How well do first-principles methods describe cubic perovskite KNiF3?

Transverse speed of sound: expt.: 3.382 km/s (perovskite, 298 K, Hill average of measured single-crystal constants, ultrasonic pulse) | calculated: PBE 3.16 km/s; SevenNet-0 (machine-learned potential) 2.952 km/s
Poisson's ratio: expt.: 0.273 (perovskite, 298 K, Hill average of measured single-crystal constants, ultrasonic pulse) | calculated: SevenNet-0 (machine-learned potential) 0.295; PBE 0.282
Density: expt.: 3.978 g/cm³ (perovskite, 298 K, X-ray density, X-ray powder diffraction) | calculated: PBE 3.845 g/cm³
Band gap: expt.: 6.2 eV (cubic perovskite, approximate value) | calculated: HSEsol 5.97 eV; r2SCAN 3.16 eV; PBEsol+U 4.83 eV; HSE06 6.20 eV; LDA 1.14 eV; PBE 1.53 eV; vdW-DF-cx 1.22 eV; RPBE 1.52 eV; mBJ 6.39 eV; PW91 1.53 eV; PBE+U 5.15 eV; WC 1.37 eV; PBEsol 1.24 eV
Longitudinal speed of sound: expt.: 6.049 km/s (perovskite, 298 K, Hill average of measured single-crystal constants, ultrasonic pulse) | calculated: SevenNet-0 (machine-learned potential) 5.473 km/s; PBE 5.738 km/s
Debye temperature: expt.: 478 K (cubic perovskite, 298 K, from elastic constants, from Hill-average sound velocities, ultrasonic pulse); 479 K (295 K, from elastic constants, VRH average of room-temperature elastic constants of Rousseau et al.) | calculated: PBE 442.1 K; SevenNet-0 (machine-learned potential) 411.9 K